With DFT-LDA, we obtain for a neutral vacant P site (site 2 of 3) in a sheet of As4P3Br3 (30-atom supercell) a calculated widest gap near the Fermi level of 0.520 eV and a calculated gap between filled and empty levels of 0.052 eV. With DFT-LDA, we obtain for a neutral vacant Ga site (site 2 of 3) in ordered In0.25Ga0.75Te in P3m1, trigonal (32-atom supercell) a calculated widest gap near the Fermi level of 0.248 eV and a calculated gap between filled and empty levels of 0.000 eV. Calculations on a substitutional Pb impurity at the Na site in K2NaCl3 in P-3m1, trigonal (sublattice concentration 1/4) with DFT (PBEsol) yield a calculated widest gap near the Fermi level of 3.412 eV and a calculated gap between filled and empty levels of 0.480 eV. Calculations on Al4PAs3 in Pmm2 with PBE+D3(BJ) yield a calculated widest gap near the Fermi level of 1.354 eV and a calculated gap between filled and empty levels of 1.354 eV. With HSEsol, we obtain for Hf2Si3C5 in P3m1 a calculated widest gap near the Fermi level of 1.787 eV and a calculated gap between filled and empty levels of 1.787 eV. Calculations on Ti substituting for Al (site 3 of 4) in InAl4Sb5 in Cm (1 in 12) with HSE06 hybrid DFT (remark: doubtful) yield a calculated widest gap near the Fermi level of 0.799 eV. Calculations on a substitutional O impurity at the F site in cubic calcium fluoride (sublattice concentration 1/16) with DFT-LDA (remark: doubtful: the cells may differ in a second way, such as a distortion that only some of them made, so their differences needn't come from the stated change) yield a calculated widest gap near the Fermi level of 5.625 eV and a calculated gap between filled and empty levels of 0.000 eV. Experimentally, undoped CaF2 (Fm-3m) has a band gap of 12.6 eV. Calculations on Co substituting for B in BAl3N4 in P-43m (1 in 4) with BLYP yield a calculated widest gap near the Fermi level of 1.951 eV and a calculated gap between filled and empty levels of 0.000 eV. With HSE06 hybrid DFT, we obtain for In3GaSbP3 in R3m, rhombohedral a calculated widest gap near the Fermi level of 0.716 eV and a calculated gap between filled and empty levels of 0.716 eV. With HSE06@PBE, we obtain for a neutral Ga-on-In antisite (site 2 of 2) in In3GaP2As2 in Amm2 (32-atom cell) a calculated widest gap near the Fermi level of 0.726 eV and a calculated gap between filled and empty levels of 0.726 eV. Calculations on a substitutional Sb impurity at the S site (site 1 of 2) in LiHS (lithium hydrogen sulfide) in Pmc21, orthorhombic (sublattice concentration 1/8) with PBE+D3(BJ) yield a calculated widest gap near the Fermi level of 1.958 eV and a calculated gap between filled and empty levels of 0.279 eV. With HSEsol, we obtain for chalcopyrite AgInS2 in I-42d a calculated widest gap near the Fermi level of 1.367 eV and a calculated gap between filled and empty levels of 1.367 eV. Experiment gives it a band gap of 1.9 eV (chalcopyrite, 298 K, low-temperature form). With HSE06+D3(BJ), we obtain for a neutral vacant As site in ordered AlP0.5As0.5 in R3m, rhombohedral (28-atom supercell) a calculated widest gap near the Fermi level of 1.410 eV, a calculated gap between filled and empty levels of 0.400 eV and a largest spin moment on one atom of 0.140 μB. With HSE03, we obtain for HfZr2TiO8 in I-4, tetragonal a calculated widest gap near the Fermi level of 4.739 eV and a calculated gap between filled and empty levels of 4.739 eV. With TPSS, we obtain for rutile-type silicon dioxide a calculated widest gap near the Fermi level of 6.011 eV and a calculated gap between filled and empty levels of 6.011 eV. In the lab, SiO2 (P42/mnm) shows an optical gap of 8.75 eV (single crystal, 290 K, optical absorption threshold). Calculations on a neutral S vacancy (site 2 of 2) in Cu3TeS3Cl in Cm (under +0.5% of biaxial strain in the (11-20) plane, 32-atom cell) with DFT (PBE) yield a calculated widest gap near the Fermi level of 0.747 eV and a calculated gap between filled and empty levels of 0.747 eV. Calculations on a substitutional Cl impurity at the Se site in 2H-WSSe in P63mc, hexagonal (sublattice concentration 1/8) with DFT (PBEsol) yield a calculated widest gap near the Fermi level of 0.358 eV and a calculated gap between filled and empty levels of 0.000 eV. In the lab, WSSe (P3m1) shows an optical gap of 1.89 eV (film, 1 layer, 4 K, reflectance contrast and photoluminescence). With PBE+D3(BJ), we obtain for a neutral Sn interstitial in ZrSn2S4Se2 in P3m1 (36-atom cell) a calculated widest gap near the Fermi level of 0.254 eV and a calculated gap between filled and empty levels of 0.000 eV. Calculations on a neutral Mg vacancy (site 1 of 2) in Mg4Ta2Se9 in P-3c1 (30-atom cell) with WC (remark: doubtful: the moment doesn't fit the electron count, so bands are partly filled on this k-mesh) yield a calculated widest gap near the Fermi level of 0.517 eV and a calculated gap between filled and empty levels of 0.000 eV. With WC, we obtain for tetragonal silicon disulfide a calculated widest gap near the Fermi level of 2.909 eV and a calculated gap between filled and empty levels of 2.909 eV. Calculations on Ga substituting for Si (site 5 of 7) in Ge3Si7 in Cm (1 in 21) with GFN1-xTB (tight binding) yield a calculated widest gap near the Fermi level of 0.252 eV and a calculated gap between filled and empty levels of 0.000 eV. As measured, Si0.7Ge0.3 (alloy, amorphous) has an optical gap of 1.55 eV (film, hydrogenated (a-Si1-xGex:H), glow discharge). Calculations on Zn2Mn3O8 in P63mc, hexagonal with HSEsol yield a calculated widest gap near the Fermi level of 2.650 eV, a calculated gap between filled and empty levels of 2.650 eV and a largest spin moment on one atom of 3.022 μB. Calculations on Mg2Zn4S5Se in P3m1, trigonal with rSCAN yield a calculated widest gap near the Fermi level of 2.407 eV and a calculated gap between filled and empty levels of 2.407 eV. With DFT (PBEsol), we obtain for Ge3SSeTe in P3m1 a calculated widest gap near the Fermi level of 0.412 eV and a calculated gap between filled and empty levels of 0.412 eV.